Computed values

According to r2SCAN+U shifted to the HSE06 gap, Ni2 O7 Y2 (Fd-3m, no. 227) has a refractive index at long wavelengths of 2.95, an electronic permittivity of 8.69, a refractive index at 589 nm of 3.93, an onset of direct absorption at 1 per μm of 1.83 eV, a calculated onset above band gap of 0.01 eV and an onset of direct absorption at 10 per μm of 2.25 eV.
According to r2SCAN shifted to the HSE06 gap, Ca1 Lu2 S4 (Pnma, no. 62) has a refractive index at long wavelengths of 2.38, an electronic permittivity of 5.67, a refractive index at 589 nm of 2.50, a birefringence at long wavelengths of 0.083, a birefringence at 589 nm of 0.105 and an onset of direct absorption at 1 per μm of 3.29 eV.
According to r2SCAN+rVV10 shifted to the HSE06 gap, K2CdZr3S8 (R3m) has a refractive index at long wavelengths of 2.41, an electronic permittivity of 5.82, a refractive index at 589 nm of 2.81, a birefringence at long wavelengths of 0.324, a birefringence at 589 nm of 0.693 and an onset of direct absorption at 1 per μm of 2.20 eV.
According to r2SCAN shifted to the HSE06 gap, Li2 Np1 Pu1 S4 (P2/m, no. 10) has a refractive index at long wavelengths of 2.75, an electronic permittivity of 7.55, a refractive index at 589 nm of 2.53, a birefringence at long wavelengths of 0.575, a birefringence at 589 nm of 0.528 and an onset of direct absorption at 1 per μm of 1.22 eV.
At the r2SCAN+rVV10 shifted to the HSE06 gap level, C7H3NO6U (P21/c) shows a refractive index at long wavelengths of 1.75, an electronic permittivity of 3.06, a refractive index at 589 nm of 1.79, a birefringence at long wavelengths of 0.199, a birefringence at 589 nm of 0.231 and a Abbe number of 26.
According to r2SCAN+rVV10 shifted to the HSE06 gap, Cl4 Cs1 Li1 Zn1 (P2_1/m, no. 11) has a refractive index at long wavelengths of 1.68, an electronic permittivity of 2.82, a refractive index at 589 nm of 1.70, a birefringence at long wavelengths of 0.020, a birefringence at 589 nm of 0.021 and a Abbe number of 48.
According to r2SCAN+rVV10 shifted to the HSE06 gap, Br6 Ge2 Mg1 (C2/m, no. 12) has a refractive index at long wavelengths of 2.24, an electronic permittivity of 5.02, a refractive index at 589 nm of 2.36, a birefringence at long wavelengths of 0.090, a birefringence at 589 nm of 0.106 and a Abbe number of 14.
According to r2SCAN+U shifted to the HSE06 gap, chromium phosphate (P-1, no. 2) has a refractive index at long wavelengths of 1.76, an electronic permittivity of 3.10, a refractive index at 589 nm of 1.79, a birefringence at long wavelengths of 0.108, a birefringence at 589 nm of 0.120 and a Abbe number of 34.
According to r2SCAN shifted to the HSE06 gap, KNaYF5 (C2/c) has a refractive index at long wavelengths of 1.36, an electronic permittivity of 1.85, a refractive index at 589 nm of 1.37, a birefringence at long wavelengths of 0.018, a birefringence at 589 nm of 0.019 and a Abbe number of 92.
At the r2SCAN shifted to the HSE06 gap + spin-orbit coupling level, Fr1 K2 Po4 Ta1 (I-42m, no. 121) shows a refractive index at long wavelengths of 2.55, an electronic permittivity of 6.48, a refractive index at 589 nm of 2.90, a birefringence at long wavelengths of 0.037, a birefringence at 589 nm of 0.105 and an onset of direct absorption at 1 per μm of 1.25 eV.
According to r2SCAN shifted to the HSE06 gap, K4P2Se6·4H2O (Cmce, no. 64) has a refractive index at long wavelengths of 2.01, an electronic permittivity of 4.05, a refractive index at 589 nm of 2.11, a birefringence at long wavelengths of 0.160, a birefringence at 589 nm of 0.189 and a Abbe number of 14.
According to r2SCAN+U shifted to the HSE06 gap, Cr2 F8 Mn1 Zn1 (C2/m, no. 12) has a refractive index at long wavelengths of 1.54, an electronic permittivity of 2.36, a refractive index at 589 nm of 1.55, a birefringence at long wavelengths of 0.039, a birefringence at 589 nm of 0.050 and a Abbe number of 41.
When Cr2O3 (R-3c) is measured, the refractive index is 2.551 (at 589 nm, 298 K) and the electronic permittivity is 6.5 (from n squared). At the r2SCAN+U shifted to the HSE06 gap level, α-chromia shows a refractive index at long wavelengths of 2.26, an electronic permittivity of 5.11, a refractive index at 589 nm of 2.33, a birefringence at long wavelengths of 0.029, a birefringence at 589 nm of 0.036 and a Abbe number of 25.
In the lab, Zn2SnO4 (Fd-3m) shows a refractive index of 2 and an electronic permittivity of 4.06 (film, optical reflectance). At the r2SCAN shifted to the HSE06 gap level, zinc orthostannate (Cmmm, no. 65) shows a refractive index at long wavelengths of 1.97, an electronic permittivity of 3.88, a refractive index at 589 nm of 2.04, a birefringence at long wavelengths of 0.057, a birefringence at 589 nm of 0.027 and an onset of direct absorption at 1 per μm of 2.64 eV.
According to r2SCAN+rVV10 shifted to the HSE06 gap, Cs1 Na1 S3 Si1 (P-1, no. 2) has a refractive index at long wavelengths of 1.94, an electronic permittivity of 3.76, a refractive index at 589 nm of 1.99, a birefringence at long wavelengths of 0.094, a birefringence at 589 nm of 0.108 and a Abbe number of 25.
At the r2SCAN+rVV10 shifted to the HSE06 gap level, C16H14MnN3O4 (P-1, no. 2) shows a refractive index at long wavelengths of 1.85, an electronic permittivity of 3.41, a refractive index at 589 nm of 1.91, a birefringence at long wavelengths of 0.271, a birefringence at 589 nm of 0.327 and a Abbe number of 16.
According to r2SCAN+rVV10 shifted to the HSE06 gap, Ag2 Ce1 Rb2 Te4 (C2/m, no. 12) has a refractive index at long wavelengths of 2.81, an electronic permittivity of 7.87, a refractive index at 589 nm of 2.81, a birefringence at long wavelengths of 0.418, a birefringence at 589 nm of 0.291 and an onset of direct absorption at 1 per μm of 1.05 eV.
According to r2SCAN shifted to the HSE06 gap, Ag1 O2 Rb1 (Cmcm, no. 63) has a refractive index at long wavelengths of 1.96, an electronic permittivity of 3.84, a refractive index at 589 nm of 2.07, a birefringence at long wavelengths of 0.641, a birefringence at 589 nm of 0.782 and a Abbe number of 11.
According to r2SCAN shifted to the HSE06 gap, B1 Cs1 Na2 O3 (Pmmn, no. 59) has a refractive index at long wavelengths of 1.65, an electronic permittivity of 2.72, a refractive index at 589 nm of 1.67, a birefringence at long wavelengths of 0.020, a birefringence at 589 nm of 0.021 and a Abbe number of 53.
At the r2SCAN+rVV10 shifted to the HSE06 gap level, In1 Se3 Y1 (R3m, no. 160) shows a refractive index at long wavelengths of 2.60, an electronic permittivity of 6.77, a refractive index at 589 nm of 2.85, a birefringence at long wavelengths of 0.110, a birefringence at 589 nm of 0.197 and an onset of direct absorption at 1 per μm of 1.67 eV.
According to r2SCAN+U shifted to the HSE06 gap, Cu2 Mn3 O24 P6 Sn1 (P1, no. 1) has a refractive index at long wavelengths of 1.87, an electronic permittivity of 3.51, a refractive index at 589 nm of 2.04, a birefringence at long wavelengths of 0.122, a birefringence at 589 nm of 0.220 and an onset of direct absorption at 1 per μm of 2.24 eV.
At the r2SCAN+U shifted to the HSE06 gap level, Mo1 O9 S3 (Cc, no. 9) shows a refractive index at long wavelengths of 1.85, an electronic permittivity of 3.41, a refractive index at 589 nm of 1.94, a birefringence at long wavelengths of 0.171, a birefringence at 589 nm of 0.249 and an onset of direct absorption at 1 per μm of 2.56 eV.
At the r2SCAN+rVV10 shifted to the HSE06 gap level, C10H14Cl2N8O3 (P-1, no. 2) shows a refractive index at long wavelengths of 1.72, an electronic permittivity of 2.94, a refractive index at 589 nm of 1.75, a birefringence at long wavelengths of 0.404, a birefringence at 589 nm of 0.447 and a Abbe number of 29.
At the r2SCAN+U shifted to the HSE06 gap level, NiSnO3 (R3c) shows a refractive index at long wavelengths of 2.03, an electronic permittivity of 4.14, a refractive index at 589 nm of 2.09, a birefringence at long wavelengths of 0.027, a birefringence at 589 nm of 0.029 and a Abbe number of 26.
At the r2SCAN+rVV10 shifted to the HSE06 gap level, Ca1 K2 Np1 Se4 (P2/m, no. 10) shows a refractive index at long wavelengths of 2.24, an electronic permittivity of 5.03, a refractive index at 589 nm of 2.44, a birefringence at long wavelengths of 0.178, a birefringence at 589 nm of 0.272 and an onset of direct absorption at 1 per μm of 2.30 eV.
According to r2SCAN shifted to the HSE06 gap, Cd2 F8 Pd1 (C2/m, no. 12) has a refractive index at long wavelengths of 1.73, an electronic permittivity of 2.98, a refractive index at 589 nm of 1.77, a birefringence at long wavelengths of 0.096, a birefringence at 589 nm of 0.107 and a Abbe number of 25.
At the r2SCAN shifted to the HSE06 gap level, Ba1 O7 Pr2 Sc2 (P4_2/mnm, no. 136) shows a refractive index at long wavelengths of 2.02, an electronic permittivity of 4.08, a refractive index at 589 nm of 2.06, a birefringence at long wavelengths of 0.013, a birefringence at 589 nm of 0.014 and a Abbe number of 39.
At the r2SCAN+rVV10 shifted to the HSE06 gap level, Cl2 Nb1 S1 Se1 (P-1, no. 2) shows a refractive index at long wavelengths of 2.47, an electronic permittivity of 6.11, a refractive index at 589 nm of 2.65, a birefringence at long wavelengths of 0.164, a birefringence at 589 nm of 0.250 and an onset of direct absorption at 1 per μm of 2.51 eV.
According to r2SCAN shifted to the HSE06 gap, silver orthogermanate (P-1, no. 2) has a refractive index at long wavelengths of 2.35, an electronic permittivity of 5.53, a refractive index at 589 nm of 2.51, a birefringence at long wavelengths of 0.050, a birefringence at 589 nm of 0.088 and an onset of direct absorption at 1 per μm of 1.47 eV.
According to r2SCAN+rVV10 shifted to the HSE06 gap, C10H32CuN2O14P4 (P-1, no. 2) has a refractive index at long wavelengths of 1.55, an electronic permittivity of 2.40, a refractive index at 589 nm of 1.56, a birefringence at long wavelengths of 0.034, a birefringence at 589 nm of 0.036 and a Abbe number of 83.
When Bi2S3 (orthorhombic, Pnma) is measured, the electronic permittivity is 10.9. According to r2SCAN shifted to the HSE06 gap + spin-orbit coupling, bismuth sulfide (C2/m, no. 12) has a refractive index at long wavelengths of 3.51, an electronic permittivity of 12.3, a refractive index at 589 nm of 4.25, a birefringence at long wavelengths of 0.366, a birefringence at 589 nm of 0.845 and an onset of direct absorption at 1 per μm of 1.35 eV.
According to r2SCAN+rVV10 shifted to the HSE06 gap, Br1 Se2 (C2/m, no. 12) has a refractive index at long wavelengths of 3.25, an electronic permittivity of 10.6, a refractive index at 589 nm of 4.08, a birefringence at long wavelengths of 1.226, a birefringence at 589 nm of 1.781 and an onset of direct absorption at 1 per μm of 1.85 eV.